DFT results

With r2SCAN, we obtain for RhPt₅ [C2/m] (uniaxial [100] strain of +3.6%, laterally clamped) a lowest optical phonon at the zone centre (negative if imaginary) of 75.42 cm⁻¹.
When unstrained WIr (Pmma) is measured, the volume is 14.78 Å³/atom (diffraction). Calculations on B19 WIr (+0.8% biaxial strain parallel to (001)) with PET-OMat-S (machine-learned potential) yield a volume of 15.4 Å³ per atom.
Experimentally, GaN (P63mc) at ambient pressure has a volume of 11.52 Å³/atom (diffraction). Calculations on gallium nitride [R3m] (at 2.5 gigapascals) with Tersoff (force field) yield a volume of 11.2 Å³ per atom.
With PBEsol, we obtain for Li₂YO₆I [R3̄] (at 4 gigapascals) a volume of 11.2 Å³ per atom.
Calculations on Zn₃RhGa₂ [Immm] with r2SCAN yield a volume of 15.9 Å³ per atom.
Calculations on Au₂Ge₂BiSb [Pm] with PBEsol yield a volume of 22.3 Å³ per atom.
Calculations on CsNdO₂ [R3̄m] with SevenNet-l3i5 (machine-learned potential) yield a bulk modulus of 71 GPa.
With MACE-MPA-0 (machine-learned potential), we obtain for In₂Au₂Pd [P3̄m1] an energy of formation of -0.21 eV per atom.
With PBEsol, we obtain for CuTeF₆ [Fm3̄m] a lowest optical phonon at the zone centre (negative if imaginary) of 28.42 cm⁻¹.
Calculations on ZrNi₆Si₄ [P6̄m2] with HSE06 yield a calculated band gap of 0.00 eV.
Calculations on Sc₃InN₄ [Pm3̄m] with mBJ yield a calculated band gap of 1.29 eV.
Calculations on Sr2AuO2Br [R-3m] with PBEsol yield a bulk modulus of 52 GPa.
Calculations on La₃FeSn [P4mm] with HSE06 yield an energy of formation of -0.16 eV per atom.
Calculations on Al₃BN₂As₂ [P3m1] with MACE-MPA-0 (machine-learned potential) yield a shear modulus (Hill average) of 50.17 GPa, a Young's modulus (Hill average) of 131.1 GPa, an elastic constant C11 of 168.8 GPa, an elastic constant C12 of 80.99 GPa, an elastic constant C13 of 74.56 GPa and an elastic constant C33 of 223.0 GPa.
Calculations on PbB₂S₄ [I422] with SCAN (remark: doubtful) yield a hole mass (harmonic mean over directions) of 0.581 m_e.
With HSE06, we obtain for La₄SeO₃ [Pm3̄m] (remark: doubtful: it includes the strain energy of another functional's geometry) an energy of formation of -2.40 eV per atom.